Calculated properties

A two-dimensional structure of HfS₃SeSn in Cm (2 layers) was studied in PBE+D3(BJ) (remark: doubtful), where its IP equals 6.19 eV.
Within GGA-PBE, the (001) surface of LiAlO2 in P41212 (7.8 Å film) is found to have an IP of 6.38 eV.
A (100) slab of GeN₂OSi in P2₁ (19.2 Å film) was studied in PBE+D3(BJ), where its IP equals 6.80 eV.
A (100) slab of Ga₂InP₃ in Imm2 (7.9 Å film) was studied in LDA, where its IP equals 5.45 eV.
Within GGA-PBE, a (001) slab of galena (PbS) (8.9 Å film) is found to have an IP of 4.32 eV. In experiments on PbS (Fm-3m), the ionisation energy is 5 eV (photoemission threshold).
A sheet of PbCdTe2 in R3m (2 layers) was studied in r2SCAN+D3(BJ) (remark: doubtful), where its IP equals 5.32 eV.
A (110) slab of tiemannite (HgSe) (8.7 Å film) was studied in r2SCAN+rVV10, where its IP equals 5.55 eV. As measured, HgSe (F-43m) has an ionisation energy of 5.8 eV (photoelectric threshold).
Within HSE06@PBE, a (0001) slab of α-quartz O₂Si in P3₂21 (9.1 Å film) is found to have an IP of 9.73 eV. Experimentally, O2Si (amorphous) has an ionisation energy of 9.4 eV.
Within r2SCAN+rVV10, a two-dimensional structure of Se₂Sn is found to have an IP of 6.30 eV.
Within PBEsol+D3, a (001) slab of AlGaInN₃ in P2₁ (9.8 Å film) is found to have an IP of 6.17 eV.
Within r²SCAN, a (110) slab of half-Heusler NiSiTi (7.9 Å film) is found to have an IP of 4.20 eV.
A neutral P-on-Cl antisite in a sheet of WPCl (36-atom cell) was studied in HSE (remark: doubtful), where its IP equals 6.79 eV.
Within HSE, a film, in (001) orientation, of O₂Ti (about 14 Å thick, with Se for the outermost O) is found to have an IP of 7.25 eV.
Within GGA-PBEsol, a (112̄0) slab of MnTe₂Zn in R3m (6.5 Å film) (remark: not the ground state) is found to have an IP of 4.61 eV.
Within GGA-PBEsol, a (110) slab of CdMg₂O₃ in I4/mmm (6.7 Å film) is found to have an IP of 4.63 eV.
The (11-20) surface of InAlSb2 in R3m (4.5 Å film) was studied in HSE, where its IP equals 5.38 eV.
A (100) slab of Ca₄OP₂ in I4/mmm (9.0 Å film) was studied in GGA-PBE, where its IP equals 2.97 eV.
Within rSCAN, a two-dimensional structure of Bi₂MnTe₄ in R3̄m (1 layer) is found to have an IP of 5.00 eV.
A (112̄0) slab of As₄B₂Ga₃Sb in R3m (3.9 Å film) was studied in GGA-PBE, where its IP equals 5.26 eV.
Within GGA-PBE, a (112̄0) slab of In₂PSb in R3m (4.4 Å film) is found to have an IP of 5.06 eV.
A P atom occupying a Te lattice site in a sheet of In₂SeTe (25% P) was studied in WC (remark: doubtful), where its IP equals 5.37 eV.
A (010) slab of AlN₄Sc₃ in C2/m (7.7 Å film) was studied in LDA, where its IP equals 3.76 eV.
Within HSE, a sheet of GeCrTe3 is found to have an IP of 5.14 eV.
Within HSE06@PBE, the (10-10) surface of wurtzite CdS in P63mc (14.6 Å film) is found to have an IP of 6.61 eV. In experiments on CdS (P63mc), the ionisation energy is 7.26 eV (photoemission).